DFT results

We ran DFT-PBEsol on the AlIn4As5(11-20) surface (R3m) (6.4 Å film) and found that its surface energy σ is 0.61 J/m2.
We ran DFT-r2SCAN on CsCl-type ZnAu and found that its mean density of states in a window of roughly ±0.2 eV centred on EF is 0.227 states/eV per atom and its mean Fermi velocity ⟨vF⟩ is 15.50 10⁵ m/s.
We ran DFT-PBE on the NbZrHfN3(1 0 0) surface (P21/m) (11.2 Å film) and found that its vacuum work function is 4.26 eV.
When GaSc5N6 (C2/m) is calculated with vdW-DF2, the calculated bandgap energy is 0.41 eV.
We ran DFT (LDA) on ZrHf3O4S2Te2 (P1) and found that its mean atomic volume is 16.1 Å³ per atom.
We ran GFN1-xTB (tight binding) on GeSi3 (R3m) (under +1.5% of biaxial strain in the (0001) plane ({111} on the underlying cubic axes)) and found that its calculated widest DOS gap near the Fermi level EF is 0.296 eV and its calculated electronic gap between occupied and empty levels is 0.296 eV.
We ran DFT-PBE on HfSi2N4 (Cc) and found that its E_form is -1.05 eV per atom.
We ran MACE-MPA-0 (machine-learned potential) on SnMn6YGe5 (P-6m2) and found that its compression modulus is 103 GPa.
We ran DFT-PBE on the (11-20) surface of TiTaSi2 (R-3m) (5.4 Å film) and found that its mean density of states in a window of roughly ±0.2 eV centred on EF is 0.936 states/eV per atom.
When the Sn2SSe(11-20) surface (R-3m) (8.3 Å film) is calculated with DFT-PBEsol, the average distance from each atom to its closest neighbor is 2.668 Å, the geometric slab thickness excluding atomic radii is 6.345 Å and the shortest interatomic contact is 2.632 Å.
When a sheet of tetradymite-type Sb2SeTe2 (3 layers) is calculated with rVV10, the ionization energy is 4.99 eV.
When L12 MnNi3 (Pm-3m) is calculated with DFT-PBEsol, the magnetization M is 1.16 μB/atom. In the lab, it shows a saturation moment per atom of 1.02 μB (Cu3Au type (L1_2)).
We ran rev-vdW-DF2 on As substituting for Sn in SnGe5Si2 (P3m1) (1 in 4) and found that its mean density of states in a window of roughly ±0.4 eV centred on EF is 0.172 states/eV per atom.
When BaSrSnTiO6 (Pmm2) is calculated with LAK (remark: doubtful), the directionally averaged hole effective mass (harmonic mean) is 1.171 mₑ.
We ran PET-OMAD-S (machine-learned potential) on AlGa2InSb4 (Cm) and found that its Debye temperature from elastic constants is 231.0 K.
We ran DFT-PBE on a vanadium dopant on a Mn site in MnCoLiO4 (Imma) (1 in 4) and found that its substitutional energy is -1.29 eV.
We ran DFT-PBE on a Rb dopant on a Ba site in Al4Ba (Immm) (under -3% of biaxial strain in the (100) plane, 20% Rb) and found that its a is 4.443 Å, its lattice parameter b is 4.663 Å, its lattice parameter c is 10.99 Å, its ⟨d⟩ from the doped site to its 16 NNs is 3.521 Å and its relative change in volume per atom is -0.162 %.
We ran DFT-PBE on Zr substituting for Ti in TiNbCN (R3m) (1 in 7) and found that its mean density of states in a window of roughly ±0.4 eV centred on EF is 0.347 states/eV per atom.
When MoWSe4 (Pmmn) is calculated with HSE06+D3(BJ)-ATM, the calculated minimum direct band gap is 1.598 eV. Experimentally, MoWSe4 (alloy, P63/mmc) has a smallest direct gap of 1.6 eV (80 K, reflectance).
We ran PBE+D3(BJ) on a sheet of Ga2TeSe (P63mc) (3 layers) (remark: doubtful) and found that its ionization energy is 4.50 eV.
We ran DFT (LDA) on Mn3Ge (Pm-3m) and found that its mean density of states in a window of roughly ±0.4 eV centred on EF is 1.200 states/eV per atom, its spin polarization near EF is 48.94 % and its largest local magnetic moment (spin contribution) is 1.554 μB. Experimentally, Mn3Ge (hexagonal, breathing kagome, P63/mmc) has an ordered moment of 2.2 μB (for Mn, 10 K, polarized neutron diffraction).
When a neutral B-on-Al antisite in BAlP2 (R3m) (28-atom cell) is calculated with DFT-PBEsol, the calculated widest DOS gap near the Fermi level EF is 0.660 eV and the calculated electronic gap between occupied and empty levels is 0.660 eV.
When a neutral Co vacancy in Ni2CoO3 (P-3m1) (24-atom cell, from the pure elements) is calculated with DFT-PBEsol, the formation enthalpy is -1.03 eV.
We ran rSCAN on the chalcopyrite CGSe(1 1 0) surface (I-42d) (10.1 Å film) and found that its calculated minimum direct band gap is 1.151 eV. When bulk CuGaSe2 (chalcopyrite, I-42d) is measured, the band gap is 1.73 eV (low temperature).
When a sheet of MoWSeS2Te is calculated with DFT-PBE (remark: doubtful), the ionization energy is 5.89 eV.
When InScO3 (R32) is calculated with SevenNet-l3i5+D3(BJ) (machine-learned potential), the mean atomic volume is 12.4 Å³ per atom.
When a sheet of bismuth(III) bromide (BiBr3) (P-31m) (2 layers) is calculated with HSE03, the calculated minimum direct band gap is 3.410 eV.
We ran DFT-PBEsol on Zn2HgSeTe2 (P3m1) and found that its E_form is -0.33 eV per atom.
When the L10 CuNi(1 1 0) surface (10.5 Å film) is calculated with DFT-PBE, the vacuum work function is 4.65 eV.
We ran DFT-PBEsol on the PbRuFe2(1 1 0) surface (Fm-3m) (4.3 Å film) (remark: doubtful) and found that its mean density of states in a window of roughly ±0.2 eV centred on EF is 0.991 states/eV per atom.
When the (100) surface of TiCoSi (Pnma) (12.1 Å film) is calculated with DFT-PBEsol, the vacuum work function is 4.87 eV.
When a sheet of alpha-zirconium nitride iodide (Pmmn) (2 layers) is calculated with DFT (LDA), the ionization energy is 6.05 eV.